Relaxed structures from a DFT study of interstitial Ti in Bi2Te3 (R-3m)

They can include metastable forms and reference structures, such as a clean host or a free molecule. Learned potentials proposed many of the starting structures, and made any amorphous part.

A periodic cell (Bi20Te30Ti, atomic moments summing to 1.6 μB), relaxed in r2SCAN+rVV10 with forces of up to 0.17 eV/Å left:
51
Lattice="-10.9873 3.8061 0 -2.1975 6.3435 -10.4599 -2.1975 -8.8809 -10.4599" pbc="T T T"
Bi -8.783 -0.005 -18.873
Bi -13.179 0.054 -18.88
Te -11.017 -1.274 -17.129
Te -13.202 2.521 -17.122
Te -6.64 -0.986 -16.925
Ti -6.647 -3.627 -16.021
Te -4.423 -2.528 -14.423
Te -13.146 -2.495 -14.267
Te -8.7 -2.498 -14.253
Te -10.976 1.349 -14.295
Te -6.596 1.414 -14.319
Te -13.173 5.15 -14.331
Bi -13.189 -0.004 -12.585
Bi -11.006 3.883 -12.561
Bi -6.601 3.884 -12.559
Bi -13.213 7.645 -12.575
Bi -11.001 -3.813 -12.48
Bi -8.78 0.136 -12.539
Bi -4.435 0.129 -12.549
Bi -6.533 -3.694 -12.441
Te -4.417 2.475 -10.609
Te -8.794 -5.017 -10.459
Te -11.026 -1.21 -10.517
Te -6.597 -1.181 -10.452
Te -2.222 -1.213 -10.51
Te -8.793 2.592 -10.515
Te -10.99 6.39 -10.506
Te -6.592 6.411 -10.451
Te -4.375 -5.049 -10.445
Bi -2.24 1.219 -8.497
Bi -10.992 1.307 -8.471
Bi -6.591 1.281 -8.471
Bi -2.201 -6.293 -8.373
Bi -8.789 -2.5 -8.407
Bi -4.406 -2.514 -8.425
Bi -4.38 4.951 -8.446
Bi -8.803 5.141 -8.428
Te -6.635 -3.787 -6.691
Te -2.2 -3.77 -6.678
Te -8.81 0.039 -6.706
Te -4.429 0.01 -6.699
Te -2.181 3.736 -6.672
Te -11.035 3.811 -6.723
Te -6.672 3.788 -6.59
Te -2.196 -1.155 -3.827
Te -6.585 -1.142 -3.837
Te -8.8 2.623 -3.81
Te -4.37 2.697 -3.802
Bi -6.609 1.335 -2.056
Bi -2.172 1.329 -2.032
Te -0.02 0.023 -0.032

A periodic cell (Bi20Te30Ti, charge +4), relaxed in r2SCAN+rVV10 with forces of up to 0.13 eV/Å left:
51
Lattice="-10.9873 3.8061 0 -2.1975 6.3435 -10.4599 -2.1975 -8.8809 -10.4599" pbc="T T T"
Bi -13.274 -0.187 -18.89
Bi -8.939 0.132 -18.876
Te -11.028 -1.28 -17.099
Te -6.618 -1.228 -17.09
Te -13.36 2.563 -17.076
Te -8.856 2.518 -17.044
Ti -4.552 -0.053 -15.768
Te -8.824 -2.513 -14.284
Te -13.196 -2.443 -14.275
Te -10.942 1.302 -14.235
Te -13.204 5.027 -14.178
Te -8.762 5.095 -14.16
Te -4.41 -2.399 -14.148
Te -6.404 1.256 -14.135
Bi -11.086 -3.803 -12.586
Bi -6.741 -3.832 -12.499
Bi -8.783 -0.07 -12.536
Bi -13.215 7.614 -12.546
Bi -13.108 0.008 -12.442
Bi -10.895 3.713 -12.426
Bi -6.531 4.005 -12.36
Bi -4.313 0.009 -12.18
Te -4.444 -5.039 -10.477
Te -10.97 -1.242 -10.488
Te -2.229 6.276 -10.482
Te -8.845 -5.043 -10.399
Te -8.766 2.521 -10.395
Te -11.013 6.346 -10.363
Te -6.574 6.343 -10.436
Te -6.624 -1.291 -10.331
Te -13.14 2.499 -10.313
Te -4.364 2.579 -10.324
Bi -2.238 -6.399 -8.733
Bi -4.472 -2.547 -8.379
Bi -8.802 -2.457 -8.271
Bi -6.531 1.246 -8.253
Bi -2.191 1.195 -8.262
Bi -10.837 1.297 -8.315
Bi -4.389 4.962 -8.346
Bi -8.775 5.06 -8.342
Te -2.206 -3.98 -6.681
Te -2.244 3.747 -6.569
Te -10.963 3.751 -6.551
Te -6.599 3.776 -6.569
Te -4.408 -0.092 -6.547
Te -8.758 -0.025 -6.518
Te -2.188 -1.223 -3.796
Te -8.78 2.553 -3.794
Te -4.419 2.584 -3.782
Bi -2.211 1.32 -2.079
Bi -6.623 1.29 -1.992

A periodic cell (Bi20Te30Ti, charge +4), relaxed in r2SCAN+rVV10 with forces of up to 0.30 eV/Å left:
51
Lattice="-10.9873 3.8061 0 -2.1975 6.3435 -10.4599 -2.1975 -8.8809 -10.4599" pbc="T T T"
Te -4.421 -2.541 -20.878
Bi -8.885 -0.092 -19.088
Bi -13.262 0.061 -18.825
Te -10.967 -1.272 -17.119
Te -6.795 -1.261 -17.098
Te -8.783 2.406 -17.143
Te -13.248 2.494 -17.044
Ti -8.68 0.207 -15.489
Te -13.213 -2.546 -14.295
Te -4.357 -2.528 -14.239
Te -10.864 1.238 -14.229
Te -6.549 1.243 -14.239
Te -13.148 5.073 -14.176
Te -8.796 -2.388 -14.146
Bi -11.13 -3.867 -12.499
Bi -6.548 -3.826 -12.454
Bi -13.234 -0.114 -12.539
Bi -6.623 3.868 -12.49
Bi -13.211 7.62 -12.482
Bi -4.255 -0.141 -12.405
Bi -10.898 3.98 -12.385
Bi -8.784 -0.064 -12.131
Te -8.832 -5.079 -10.491
Te -4.38 -5.077 -10.498
Te -10.973 6.324 -10.456
Te -6.625 6.279 -10.486
Te -11.031 -1.33 -10.358
Te -6.562 -1.338 -10.377
Te -13.144 2.501 -10.437
Te -4.421 2.534 -10.382
Te -8.766 2.569 -10.35
Bi -8.897 -2.572 -8.402
Bi -2.181 1.233 -8.37
Bi -4.457 4.868 -8.438
Bi -2.262 -6.322 -8.274
Bi -4.243 -2.525 -8.336
Bi -6.591 1.196 -8.308
Bi -8.778 4.993 -8.329
Bi -10.887 1.245 -8.247
Te -2.172 -3.846 -6.56
Te -8.787 -0.12 -6.564
Te -4.382 -0.067 -6.59
Te -6.62 3.712 -6.582
Te -11.01 3.758 -6.576
Te -2.227 3.756 -6.643
Te -2.208 -1.266 -3.792
Te -6.558 -1.227 -3.799
Te -8.818 2.564 -3.817
Te -4.381 2.592 -3.814
Bi -6.604 1.323 -2.103
Bi -2.252 1.258 -2.093

A periodic cell (Bi20Te30Ti, charge +1, atomic moments summing to 2.3 μB), relaxed in r2SCAN+rVV10:
51
Lattice="-10.9873 3.8061 0 -2.1975 6.3435 -10.4599 -2.1975 -8.8809 -10.4599" pbc="T T T"
Te -15.357 1.266 -20.91
Bi -13.131 -0.006 -18.808
Bi -8.759 -0.047 -18.827
Te -10.979 -1.339 -17.099
Te -6.572 -1.339 -17.093
Te -13.171 2.515 -17.098
Te -8.789 2.465 -17.103
Te -8.753 -2.497 -14.274
Te -4.359 -2.519 -14.273
Te -10.977 1.31 -14.28
Te -6.558 1.327 -14.278
Te -8.748 5.025 -14.279
Te -13.178 5.13 -14.3
Te -13.13 -2.502 -14.218
Bi -8.773 0.035 -12.552
Bi -4.407 0.006 -12.575
Bi -6.585 -3.771 -12.517
Bi -13.174 0.02 -12.492
Bi -11.038 3.793 -12.539
Bi -6.544 3.839 -12.477
Bi -13.202 7.586 -12.528
Bi -10.928 -3.697 -12.448
Te -6.589 -1.308 -10.518
Te -4.367 2.526 -10.489
Te -8.819 2.572 -10.517
Te -4.387 -5.073 -10.442
Te -8.749 -5.047 -10.41
Te -10.953 -1.259 -10.446
Te -13.173 2.539 -10.438
Te -10.987 6.347 -10.43
Te -6.549 6.305 -10.429
Bi -6.621 1.221 -8.574
Bi -2.169 -6.37 -8.408
Bi -8.747 -2.589 -8.399
Bi -4.407 -2.635 -8.433
Bi -11.006 1.316 -8.397
Bi -2.161 1.307 -8.407
Bi -8.822 5.045 -8.437
Bi -4.318 5.064 -8.395
Te -2.212 -3.835 -6.671
Te -4.48 0.015 -6.724
Te -6.6 3.698 -6.71
Te -8.776 -0.006 -6.61
Te -11.008 3.786 -6.643
Te -2.16 3.762 -6.628
Ti -6.559 1.234 -5.081
Te -2.163 -1.22 -3.812
Te -4.323 2.567 -3.841
Te -8.747 2.586 -3.734
Bi -2.143 1.232 -2.031
Bi -6.569 1.309 -1.95

A periodic cell (Bi20Te30Ti, atomic moments summing to 1.6 μB), relaxed in r2SCAN+rVV10:
51
Lattice="-10.9873 3.8061 0 -2.1975 6.3435 -10.4599 -2.1975 -8.8809 -10.4599" pbc="T T T"
Bi -13.175 -0.017 -18.904
Bi -8.775 -0.041 -18.901
Te -13.221 2.491 -17.162
Te -10.996 -1.285 -17.136
Te -6.612 -1.311 -17.13
Te -8.86 2.471 -17.029
Te -13.162 -2.517 -14.306
Te -8.769 -2.457 -14.272
Te -4.383 -2.477 -14.262
Te -10.99 1.309 -14.242
Te -6.556 1.38 -14.241
Te -13.137 5.069 -14.244
Te -8.693 5.063 -14.224
Bi -13.201 -0.017 -12.553
Bi -13.179 7.56 -12.564
Bi -10.99 -3.779 -12.536
Bi -6.589 -3.774 -12.53
Bi -8.797 0.017 -12.489
Bi -4.36 0.01 -12.467
Bi -11.001 3.751 -12.45
Bi -6.526 3.869 -12.417
Te -4.405 -5.174 -10.573
Te -8.776 -5.074 -10.488
Te -10.981 -1.273 -10.481
Te -2.206 -1.295 -10.47
Te -11.015 6.352 -10.491
Te -6.587 -1.247 -10.431
Te -8.784 2.548 -10.432
Te -4.362 2.511 -10.422
Te -6.584 6.38 -10.424
Bi -2.228 -6.449 -8.476
Bi -4.368 -2.697 -8.401
Bi -8.794 -2.521 -8.404
Bi -6.578 1.215 -8.396
Bi -10.972 1.271 -8.394
Bi -4.393 5.047 -8.398
Bi -8.779 5.063 -8.381
Bi -2.191 1.269 -8.346
Te -6.621 3.773 -6.668
Te -2.185 3.789 -6.653
Te -2.173 -3.925 -6.65
Te -8.81 -0.055 -6.645
Te -10.996 3.742 -6.638
Te -4.435 0.241 -6.436
Ti -4.44 -2.398 -5.53
Te -2.213 -1.299 -3.93
Te -8.764 2.567 -3.81
Te -4.385 2.636 -3.831
Bi -6.571 1.353 -2.052
Bi -2.224 1.358 -2.053
Te -0.008 0.003 -0.025

A periodic cell (Bi20Te30Ti, charge -1, atomic moments summing to 0.9 μB), relaxed in r2SCAN+rVV10 with forces of up to 0.14 eV/Å left:
51
Lattice="-10.9873 3.8061 0 -2.1975 6.3435 -10.4599 -2.1975 -8.8809 -10.4599" pbc="T T T"
Bi -13.171 -0.023 -18.877
Bi -8.743 -0.004 -18.881
Te -10.97 -1.275 -17.107
Te -6.591 -1.308 -17.106
Te -13.222 2.514 -17.147
Te -8.841 2.527 -16.874
Te -13.192 -2.528 -14.283
Te -8.795 -2.463 -14.306
Te -4.397 -2.472 -14.289
Te -6.551 1.299 -14.304
Te -11.029 1.362 -14.328
Te -13.157 5.127 -14.273
Bi -6.606 -3.776 -12.561
Bi -13.201 -0.004 -12.569
Bi -10.992 -3.779 -12.512
Bi -8.823 0.017 -12.529
Bi -4.371 0.053 -12.489
Bi -11.007 3.772 -12.508
Bi -6.504 3.962 -12.48
Bi -13.183 7.603 -12.534
Te -4.418 -5.145 -10.567
Te -2.204 -8.872 -10.461
Te -8.774 -5.079 -10.466
Te -10.97 -1.267 -10.489
Te -2.217 -1.296 -10.456
Te -6.625 -1.235 -10.506
Te -8.764 2.565 -10.47
Te -4.352 2.508 -10.415
Te -11.004 6.347 -10.443
Te -6.56 6.411 -10.363
Bi -2.23 -6.407 -8.451
Bi -4.471 -2.702 -8.436
Bi -8.792 -2.524 -8.4
Bi -6.601 1.211 -8.429
Bi -10.963 1.302 -8.415
Bi -2.162 1.253 -8.391
Bi -4.375 5.047 -8.364
Bi -8.767 5.078 -8.359
Te -8.815 -0.049 -6.655
Te -2.205 -3.855 -6.639
Te -4.428 -0.015 -6.589
Te -10.941 3.714 -6.597
Te -6.585 3.742 -6.639
Te -2.186 3.74 -6.622
Ti -4.401 -2.543 -5.252
Te -2.161 -1.266 -4.066
Te -6.568 -1.227 -3.824
Te -8.746 2.562 -3.78
Te -4.384 2.585 -3.823
Bi -6.551 1.335 -2.02
Bi -2.235 1.278 -2.048

A periodic cell (Bi20Te30Ti, charge +1, atomic moments summing to 2.3 μB), relaxed in r2SCAN+rVV10:
51
Lattice="-10.9873 3.8061 0 -2.1975 6.3435 -10.4599 -2.1975 -8.8809 -10.4599" pbc="T T T"
Bi -13.172 -0.02 -18.892
Bi -8.781 -0.044 -18.874
Te -13.216 2.497 -17.157
Te -11.002 -1.293 -17.116
Te -6.612 -1.311 -17.111
Te -8.85 2.501 -17.083
Te -13.174 -2.514 -14.287
Te -8.788 -2.467 -14.284
Te -4.381 -2.473 -14.281
Te -11.001 1.31 -14.29
Te -13.143 5.097 -14.273
Te -6.565 1.369 -14.196
Te -8.688 5.06 -14.202
Bi -13.213 0.004 -12.57
Bi -10.994 -3.782 -12.516
Bi -6.6 -3.759 -12.548
Bi -8.847 0.008 -12.516
Bi -4.338 0.019 -12.48
Bi -10.996 3.766 -12.511
Bi -13.143 7.56 -12.522
Bi -6.544 3.841 -12.342
Te -8.775 -5.074 -10.483
Te -4.413 -5.107 -10.508
Te -10.995 -1.265 -10.467
Te -6.611 -1.233 -10.48
Te -13.169 2.534 -10.487
Te -10.98 6.342 -10.486
Te -8.801 2.542 -10.428
Te -4.35 2.508 -10.411
Te -6.58 6.383 -10.409
Bi -2.233 -6.46 -8.469
Bi -4.401 -2.595 -8.508
Bi -8.825 -2.504 -8.427
Bi -6.615 1.233 -8.425
Bi -10.957 1.288 -8.389
Bi -2.132 1.276 -8.376
Bi -4.389 5.042 -8.375
Bi -8.762 5.062 -8.353
Te -2.216 -3.868 -6.719
Te -8.81 -0.047 -6.646
Te -4.414 0.051 -6.617
Te -10.981 3.752 -6.62
Te -6.607 3.754 -6.646
Te -2.183 3.768 -6.646
Ti -4.42 -2.517 -5.385
Te -2.202 -1.271 -3.84
Te -8.759 2.571 -3.796
Te -4.372 2.617 -3.821
Bi -2.217 1.32 -2.066
Bi -6.56 1.364 -2.041
Te -0.012 -0.007 -0.015

A periodic cell (Bi38Te57Ti, charge +4), relaxed in r2SCAN+rVV10:
96
Lattice="-4.3949 10.1496 -10.4599 -15.3822 3.8061 0 -4.3949 12.687 10.4599" pbc="T T T"
Bi -13.183 12.619 -8.42
Bi -17.596 12.663 -8.439
Bi -6.552 8.873 -8.345
Bi -8.78 12.7 -8.332
Te -17.559 15.202 -6.752
Te -4.347 7.575 -6.688
Te -15.381 11.395 -6.73
Te -10.969 11.399 -6.681
Te -6.547 11.425 -6.695
Te -13.175 15.158 -6.723
Te -8.801 15.255 -6.714
Te -11 6.32 -3.759
Te -6.573 6.346 -3.768
Te -8.778 10.146 -3.768
Te -4.366 10.128 -3.759
Te -13.194 10.168 -3.76
Te -6.573 13.962 -3.764
Te -17.57 17.756 -3.754
Te -17.543 10.154 -3.715
Te -15.41 13.983 -3.731
Te -10.971 13.995 -3.738
Te -8.728 17.746 -3.726
Te -13.151 17.942 -3.649
Bi -8.767 5.043 -2.123
Bi -10.989 8.87 -2.104
Bi -6.582 8.864 -2.08
Bi -13.191 12.725 -2.101
Bi -8.777 12.682 -2.083
Bi -19.779 16.473 -2.098
Bi -13.164 5.07 -1.995
Bi -4.361 5.129 -2.031
Bi -15.327 8.884 -2.012
Bi -17.596 12.672 -2.032
Bi -15.444 16.504 -2.033
Bi -10.822 16.484 -1.968
Bi -6.554 16.46 -2.024
Bi -17.584 20.239 -1.997
Bi -8.665 20.24 -1.979
Bi -13.105 20.298 -1.615
Te -8.781 7.539 -0.079
Te -11.025 11.431 -0.078
Te -10.955 3.817 0.037
Te -6.577 3.801 0.007
Te -2.195 3.772 -0.028
Te -13.146 7.612 0.012
Te -4.394 7.625 0.017
Te -15.334 11.405 0.037
Te -6.544 11.441 -0.032
Te -17.571 15.241 0.008
Te -13.158 15.22 0.03
Te -8.779 15.207 -0.007
Te -19.737 18.992 0.014
Te -21.983 22.829 -0.025
Te -17.539 22.798 -0.001
Te -8.794 22.816 -0.006
Te -15.391 18.985 0.054
Te -10.91 18.992 0.093
Te -13.156 22.883 0.091
Bi -8.832 10.107 1.634
Bi -10.97 6.222 1.991
Bi -15.368 6.326 2.005
Bi -6.663 6.263 2.016
Bi -17.606 10.165 2.033
Bi -13.259 10.179 2.003
Bi -4.35 10.187 2.01
Bi -11.116 13.939 1.976
Bi -6.477 13.931 2.042
Bi -15.383 13.96 2.043
Bi -13.159 17.743 2.104
Bi -8.742 17.701 2.12
Bi -17.533 17.75 2.122
Bi -19.707 21.564 2.055
Bi -15.351 21.565 2.099
Te -15.379 8.868 3.707
Te -10.821 8.948 3.711
Te -6.729 8.939 3.66
Te -8.785 12.479 3.662
Te -17.582 12.675 3.726
Te -13.2 12.674 3.744
Te -6.52 16.449 3.75
Te -10.965 16.428 3.751
Te -19.745 16.469 3.774
Te -15.357 16.458 3.788
Te -17.567 20.296 3.779
Te -13.152 20.285 3.782
Ti -8.777 10.166 5.246
Te -13.134 15.17 6.731
Te -8.77 15.273 6.738
Te -10.809 11.341 6.815
Te -6.732 11.33 6.756
Te -15.34 11.405 6.752
Te -17.546 15.212 6.769
Te -19.761 19.031 6.76
Bi -15.316 13.919 8.442
Bi -10.877 14.035 8.481
Bi -6.575 14.064 8.48

A periodic cell (Bi38Te57Ti, charge +3, atomic moments summing to 0.9 μB), relaxed in r2SCAN+rVV10:
96
Lattice="-4.3949 10.1496 -10.4599 -15.3822 3.8061 0 -4.3949 12.687 10.4599" pbc="T T T"
Bi -6.574 8.876 -8.361
Bi -13.189 12.625 -8.424
Bi -17.599 12.663 -8.441
Bi -8.794 12.704 -8.349
Te -17.564 15.209 -6.759
Te -4.367 7.58 -6.703
Te -15.385 11.393 -6.731
Te -10.977 11.406 -6.688
Te -6.56 11.428 -6.705
Te -13.181 15.171 -6.736
Te -8.81 15.261 -6.721
Te -11.007 6.316 -3.759
Te -6.586 6.337 -3.77
Te -8.786 10.148 -3.773
Te -4.377 10.139 -3.768
Te -13.203 10.166 -3.76
Te -6.588 13.974 -3.773
Te -17.569 17.764 -3.766
Te -17.561 10.153 -3.721
Te -15.418 14.003 -3.737
Te -10.977 13.997 -3.741
Te -8.746 17.749 -3.729
Te -13.17 17.904 -3.631
Bi -8.774 5.044 -2.111
Bi -10.993 8.87 -2.103
Bi -6.585 8.865 -2.087
Bi -13.204 12.728 -2.103
Bi -8.779 12.684 -2.085
Bi -19.779 16.491 -2.107
Bi -13.172 5.068 -2.003
Bi -4.376 5.118 -2.031
Bi -15.344 8.882 -2.02
Bi -17.601 12.68 -2.043
Bi -15.462 16.511 -2.011
Bi -10.849 16.485 -1.972
Bi -6.558 16.471 -2.029
Bi -8.695 20.244 -1.993
Bi -17.577 20.258 -2.018
Bi -13.131 20.3 -1.654
Te -8.787 7.545 -0.088
Te -11.033 11.435 -0.081
Te -6.551 11.432 -0.061
Te -10.963 3.813 0.028
Te -6.589 3.8 0.002
Te -2.206 3.78 -0.027
Te -13.157 7.614 0.004
Te -4.406 7.633 0.004
Te -15.356 11.405 0.013
Te -17.595 15.239 -0.002
Te -13.174 15.227 0.01
Te -8.786 15.205 -0.011
Te -19.751 18.999 0.004
Te -21.983 22.827 -0.019
Te -17.553 22.802 -0.004
Te -8.801 22.816 -0.004
Te -15.411 19.001 0.064
Te -10.928 18.995 0.08
Te -13.176 22.886 0.088
Bi -8.835 10.127 1.659
Bi -10.974 6.242 1.982
Bi -15.379 6.329 2.002
Bi -6.664 6.273 2.001
Bi -17.615 10.161 2.021
Bi -13.261 10.183 1.998
Bi -4.387 10.175 2.018
Bi -11.109 13.947 1.972
Bi -6.502 13.921 2.015
Bi -15.403 13.956 2.028
Bi -19.739 21.557 2.047
Bi -17.566 17.743 2.107
Bi -13.182 17.745 2.088
Bi -8.756 17.705 2.1
Bi -15.374 21.567 2.089
Te -6.714 8.916 3.649
Te -8.795 12.516 3.635
Te -15.388 8.875 3.703
Te -10.863 8.941 3.674
Te -17.595 12.675 3.719
Te -13.212 12.682 3.729
Te -10.976 16.436 3.741
Te -6.544 16.435 3.738
Te -19.775 16.475 3.769
Te -15.376 16.453 3.773
Te -17.584 20.289 3.768
Te -13.171 20.284 3.774
Ti -8.786 10.138 5.241
Te -15.353 11.412 6.741
Te -13.152 15.171 6.723
Te -8.783 15.265 6.735
Te -6.708 11.336 6.79
Te -10.855 11.372 6.813
Te -17.562 15.208 6.758
Te -19.777 19.022 6.758
Bi -15.332 13.926 8.438
Bi -10.904 14.014 8.464
Bi -6.592 14.04 8.475

A periodic cell (Bi38Te57Ti, atomic moments summing to 1.6 μB), relaxed in r2SCAN+rVV10:
96
Lattice="-4.3949 10.1496 -10.4599 -15.3822 3.8061 0 -4.3949 12.687 10.4599" pbc="T T T"
Bi -13.204 12.636 -8.48
Bi -17.612 12.668 -8.474
Bi -8.802 12.679 -8.395
Te -15.394 11.408 -6.771
Te -17.613 15.16 -6.763
Te -4.385 7.594 -6.73
Te -11.007 11.394 -6.743
Te -6.599 11.401 -6.721
Te -13.181 15.169 -6.733
Te -8.804 15.218 -6.73
Te -17.622 17.729 -3.795
Te -10.99 6.368 -3.712
Te -6.596 6.368 -3.721
Te -8.805 10.147 -3.714
Te -4.391 10.13 -3.703
Te -17.553 10.164 -3.713
Te -13.178 10.166 -3.697
Te -15.384 13.938 -3.715
Te -6.59 13.934 -3.721
Te -10.985 13.968 -3.71
Te -8.747 17.738 -3.739
Te -13.16 17.879 -3.716
Bi -15.452 16.515 -2.118
Bi -17.576 20.223 -2.114
Bi -8.754 20.28 -2.065
Bi -13.169 5.085 -2.013
Bi -8.784 5.127 -1.988
Bi -4.368 5.119 -2.027
Bi -15.349 8.885 -1.995
Bi -10.974 8.89 -2.003
Bi -6.58 8.879 -2.021
Bi -17.551 12.682 -2.003
Bi -13.146 12.688 -1.977
Bi -8.779 12.688 -2.03
Bi -19.829 16.438 -1.968
Bi -10.892 16.496 -2.002
Bi -6.538 16.48 -2.036
Bi -13.157 20.307 -1.837
Te -10.985 3.798 -0.007
Te -6.585 3.794 -0.021
Te -2.216 3.776 -0.027
Te -13.186 7.603 0.031
Te -8.813 7.604 0.036
Te -4.413 7.619 0.012
Te -15.364 11.404 0.027
Te -10.997 11.403 0.04
Te -6.56 11.445 -0.019
Te -17.542 15.245 0
Te -13.178 15.246 -0.002
Te -8.79 15.229 -0.02
Te -19.712 19.032 -0.027
Te -15.384 19.014 -0.001
Te -10.944 19.018 0.025
Te -21.986 22.826 -0.049
Te -17.552 22.812 -0.048
Te -13.172 22.867 0.024
Bi -4.356 10.185 1.945
Bi -15.395 6.313 2.003
Bi -6.644 6.322 2.037
Bi -17.597 10.133 2.023
Bi -15.375 13.934 2.024
Bi -11.06 13.956 1.974
Bi -6.498 13.962 1.976
Bi -8.781 17.745 2.047
Bi -13.189 17.758 2.025
Bi -19.765 21.573 1.988
Bi -15.389 21.553 2.009
Bi -10.995 21.562 2.048
Bi -10.988 6.331 2.067
Bi -13.173 10.115 2.084
Bi -8.722 10.22 2.071
Bi -17.555 17.757 2.059
Te -15.424 8.843 3.711
Te -17.589 12.679 3.693
Te -13.169 12.679 3.741
Te -8.738 12.75 3.721
Te -19.751 16.491 3.722
Te -15.361 16.474 3.739
Te -10.982 16.48 3.714
Te -6.547 16.477 3.696
Te -17.586 20.309 3.72
Te -13.194 20.293 3.728
Te -6.508 8.869 3.769
Te -11.234 8.684 3.975
Ti -8.928 10.05 4.949
Te -15.37 11.421 6.708
Te -10.86 11.378 6.735
Te -6.663 11.384 6.71
Te -17.56 15.243 6.732
Te -13.164 15.257 6.737
Te -8.781 15.284 6.718
Te -19.765 19.047 6.743
Bi -15.333 13.971 8.429
Bi -10.942 14.027 8.425
Bi -6.596 13.985 8.412
Te -4.418 12.669 10.425

A periodic cell (Bi38Te57Ti, charge +4), relaxed in r2SCAN+rVV10:
96
Lattice="-4.3949 10.1496 -10.4599 -15.3822 3.8061 0 -4.3949 12.687 10.4599" pbc="T T T"
Bi -13.175 12.628 -8.404
Bi -17.581 12.668 -8.417
Bi -6.545 8.879 -8.332
Bi -8.768 12.705 -8.322
Te -4.353 7.584 -6.658
Te -15.379 11.406 -6.691
Te -6.547 11.435 -6.662
Te -17.552 15.214 -6.712
Te -13.183 15.175 -6.69
Te -8.807 15.263 -6.681
Te -10.973 11.419 -6.649
Te -10.995 6.31 -3.79
Te -6.57 6.324 -3.798
Te -17.546 10.146 -3.756
Te -8.774 10.133 -3.802
Te -4.372 10.121 -3.797
Te -13.188 10.158 -3.789
Te -6.572 13.95 -3.806
Te -15.397 13.98 -3.767
Te -10.971 13.99 -3.773
Te -8.734 17.742 -3.754
Te -17.57 17.757 -3.796
Te -13.153 17.897 -3.699
Bi -8.778 5.037 -2.129
Bi -10.997 8.862 -2.114
Bi -6.592 8.852 -2.098
Bi -17.61 12.674 -2.058
Bi -13.195 12.718 -2.11
Bi -8.787 12.675 -2.103
Bi -19.785 16.47 -2.119
Bi -15.453 16.512 -2.057
Bi -13.179 5.063 -2.018
Bi -4.367 5.117 -2.047
Bi -15.343 8.881 -2.031
Bi -10.831 16.474 -1.971
Bi -6.555 16.451 -2.046
Bi -17.586 20.232 -1.994
Bi -8.67 20.229 -1.974
Bi -13.127 20.288 -1.649
Te -8.776 7.55 -0.069
Te -11.009 11.429 -0.066
Te -6.542 11.438 -0.053
Te -10.961 3.807 0.029
Te -6.576 3.8 0.006
Te -2.188 3.784 -0.018
Te -13.149 7.613 0.007
Te -4.389 7.621 0.012
Te -15.348 11.409 0.032
Te -17.566 15.234 0.008
Te -13.167 15.221 0.033
Te -8.767 15.207 -0.016
Te -19.747 18.995 0.014
Te -21.968 22.821 -0.019
Te -17.544 22.801 0.003
Te -8.79 22.816 0.002
Te -15.392 18.988 0.072
Te -10.925 18.995 0.081
Te -13.162 22.877 0.082
Bi -8.808 10.125 1.669
Bi -10.961 6.223 1.992
Bi -15.351 6.335 2.029
Bi -6.652 6.269 2.028
Bi -13.255 10.193 1.999
Bi -4.351 10.193 2.009
Bi -11.107 13.952 1.981
Bi -17.597 10.188 2.062
Bi -6.477 13.92 2.064
Bi -15.381 13.969 2.061
Bi -8.737 17.707 2.129
Bi -17.529 17.755 2.14
Bi -13.147 17.75 2.121
Bi -19.7 21.559 2.08
Bi -15.34 21.577 2.114
Te -15.371 8.885 3.744
Te -10.831 8.945 3.725
Te -6.692 8.935 3.714
Te -8.783 12.524 3.716
Te -17.597 12.697 3.768
Te -13.199 12.682 3.77
Te -10.962 16.436 3.787
Te -6.535 16.445 3.785
Te -19.751 16.476 3.812
Te -15.359 16.472 3.824
Te -17.56 20.304 3.817
Te -13.16 20.294 3.818
Ti -8.776 10.162 5.25
Te -6.71 11.325 6.746
Te -15.325 11.385 6.709
Te -17.551 15.194 6.732
Te -13.127 15.166 6.694
Te -8.756 15.251 6.704
Te -19.769 19.021 6.722
Te -10.851 11.346 6.763
Bi -15.322 13.898 8.413
Bi -10.89 14.028 8.463
Bi -6.583 14.059 8.48
